Simulation summary

With CHGNet 0.3.0 (machine-learned potential), we obtain for AlFe in Pm$\bar{3}$m (P = 7.5 GPa) a volume of 11.3 Å³ per atom. As measured, AlFe (Pm-3m) at ambient pressure has a volume of 12.32 Å³/atom (diffraction).
Calculations on alpha-quartz O$_{2}$Si (+2.4% biaxial strain in (10$\bar{1}$0), no Poisson relaxation) with HSE06@PBE yield a calculated band gap of 7.29 eV. As measured, unstrained O2Si (quartz, P3121) has a band gap of 9.0 eV (approximate).
With revPBE, we obtain for Ba2RuNbO6 in Fm-3m a calculated band gap of 0.00 eV.
With PET-OMAD-S (machine-learned potential), we obtain for AsGaIn$_{3}$N$_{3}$ in Amm2 an elastic Debye temperature of 324.5 K.
With PBE+D3(BJ), we obtain for CuScI3Br in Cm (remark: doubtful) a mean electron effective mass of 1.00 electron masses.
With HSE06, we obtain for a sheet of BrOV (with the lattice vectors of TiOBr) a largest spin moment on one atom of 1.881 μB.
With PET-OMat-S+D3(BJ) (machine-learned potential), we obtain for ordered ZrS$_{1.25}$Se$_{0.75}$ in P3m1 a shear modulus (Hill average) of 27.26 GPa, a Young's modulus (Hill average) of 66.49 GPa, an elastic constant C11 of 120.7 GPa, an elastic constant C12 of 26.16 GPa, an elastic constant C13 of 11.85 GPa and an elastic constant C33 of 50.44 GPa.
Calculations on a sheet of GeIn$_{6}$SSe$_{4}$ with PBE+D3(BJ) (remark: doubtful: a label or description may not fit the structure that was computed) yield a height between the outermost atoms of 11.93 Å.
With rSCAN, we obtain for NaLiMn2O4 in Pmm2 (remark: doubtful: it includes the strain energy of another functional's geometry) a formation energy of -2.13 eV per atom.
Calculations on SrPbTi2O6 in Pmm2 with GGA-PBE yield a volume of 13.9 Å³ per atom.
Calculations on HfN$_{6}$Nb$_{3}$Ti$_{2}$ in C2/m (uniaxial [001] strain of -2%) with GGA-PBEsol yield a density of states within about 0.4 eV of the Fermi level of 0.417 states/eV per atom, an energy relative to the unstrained cell of 4.975 meV/atom and a uniaxial stress, positive in tension of -7.736 GPa.
With PET-MAD-S 1.6 (machine-learned potential), we obtain for BaPtSi$_{3}$ in I4mm ([001] axis strained by -1.5%, remaining dimensions unchanged) (remark: without LO-TO splitting) a highest zone-center phonon frequency of 347 cm⁻¹.
Calculations on Fe3Co2Mn in P-3m1 (-1% biaxial strain in the (10-10) plane) with GGA-PBEsol yield a volume of 10.8 Å³ per atom.
With LDA, we obtain for AgO in P4$_{2}$/mmc a lowest optical phonon at the zone centre (negative if imaginary) of 120.4 cm⁻¹.
Calculations on Al$_{3}$NP$_{2}$ in C222 (uniaxial [100] strain of -1%) with GGA-PBEsol yield a lattice constant a of 5.042 Å, a lattice constant b of 15.22 Å, a lattice constant c of 5.125 Å, a density of 2.650 g/cm³, a mean distance to the nearest neighbour of 2.092 Å and a shortest distance from P to its first shell of neighbours of 2.299 Å.
With GGA-PBE, we obtain for Al$_{3}$AsP$_{2}$ in I$\bar{4}$m2 a calculated smallest direct gap of 1.884 eV.